First-principles data

[DFT-LDA] HgMgRb2F6 [Fm-3m]: ΔH_f = -2.83 eV/atom
[GGA-PBEsol] PbSb2O6-type MnSb2O6: ΔH_f = -1.41 eV/atom
[LAK] CsRbO [F-43m]: ΔH_f = -1.11 eV/atom
[GGA-PBEsol] La2Fe3MoC4 [C222]: ΔH_f = -0.16 eV/atom
[HSE] Pt2Si [Fm-3m]: ΔH_f = -0.85 eV/atom; vs expt.: Pt2Si (I4/mmm): formation enthalpy = -190 kJ/mol, or -0.64 eV/atom (298.15 K, calorimetry)
[LAK] B82-AlZr2 [P6_3/mmc]: ΔH_f = -0.40 eV/atom
[GGA-PBEsol] PbSnSi [P3m1]: ΔH_f = 0.27 eV/atom
[optB88-vdW] MnCoRhTa [I-4m2] (remark: doubtful: it includes the strain energy of another functional's geometry): ΔH_f = -0.23 eV/atom
[HSE] ZnIrNb [P-6m2]: ΔH_f = -0.42 eV/atom
[r²SCAN] GaNi2Sc3 [P4/mmm]: ΔH_f = -0.55 eV/atom
[r²SCAN+SOC] SrPbF6 [Fm-3m]: ΔH_f = -2.87 eV/atom
[r²SCAN+SOC] HfIr2Zn [P4/mmm]: ΔH_f = -0.77 eV/atom
[PET-OMAD-S+D3(BJ) (machine-learned potential)] CaSrPCl [P3m1]: ΔH_f = -1.74 eV/atom
[PET-MAD-S 1.6 (machine-learned potential)] YScCS [P63mc]: ΔH_f = -1.54 eV/atom
[DFT-LDA] HfSi3C4 [P-4m2] (remark: doubtful: it includes the strain energy of another functional's geometry): ΔH_f = -0.09 eV/atom
[r²SCAN+rVV10] AgNaF6 [R-3] (remark: doubtful: it includes the strain energy of another functional's geometry): ΔH_f = -1.47 eV/atom
[r²SCAN+D3(BJ)] ZnSr2O3 [Pnma] (remark: doubtful: it includes the strain energy of another functional's geometry): ΔH_f = -2.59 eV/atom
[DFT-LDA] Al2NiRuTi2 [P-6m2]: ΔH_f = -0.52 eV/atom
[HSE] In4GaP3Bi2 [Imm2] (remark: doubtful: it includes the strain energy of another functional's geometry): ΔH_f = -0.16 eV/atom
[SCAN] ordered InAs0.75Sb0.25 [R3m] (remark: doubtful: it includes the strain energy of another functional's geometry): ΔH_f = -0.27 eV/atom
[GGA-PBEsol] CuAu2Ta [P4mm]: ΔH_f = -0.03 eV/atom
[r²SCAN+SOC] Zn2Cd3Se2S2Te [Imm2] (remark: doubtful: it includes the strain energy of another functional's geometry): ΔH_f = -0.75 eV/atom
[HSE] Ag3LaSi [I4mm]: ΔH_f = -0.28 eV/atom
[SOGGA11] Ga6AuLa [P4/mmm]: ΔH_f = -0.47 eV/atom
[PET-OMat-S (machine-learned potential)] SnInRhRu [F-43m]: ΔH_f = -0.20 eV/atom
[PET-OMat-S (machine-learned potential)] Nb2CaBaB8 [Immm]: ΔH_f = -0.34 eV/atom
[DFT-LDA] Zn6S3Te2Se [C2] (remark: doubtful: it includes the strain energy of another functional's geometry): ΔH_f = -0.63 eV/atom
[PET-MAD-S 1.6 (machine-learned potential)] NbFr2SeI3Cl2 [Cm]: ΔH_f = -1.50 eV/atom
[HSE] Ni2B [P-62m] (remark: doubtful: it includes the strain energy of another functional's geometry): ΔH_f = -0.16 eV/atom; vs expt.: Ni2B (tetragonal, I4/mcm): formation enthalpy = -0.22 eV/atom (298 K)
[SevenNet-l3i5 (machine-learned potential)] Ni6CuNb [Cmmm]: ΔH_f = -0.15 eV/atom
[GGA-PBEsol] ZnPtHf [Cmcm]: ΔH_f = -0.83 eV/atom
[AM05] HgZn3S2Se2 [Pm] (remark: doubtful: it includes the strain energy of another functional's geometry): ΔH_f = -0.55 eV/atom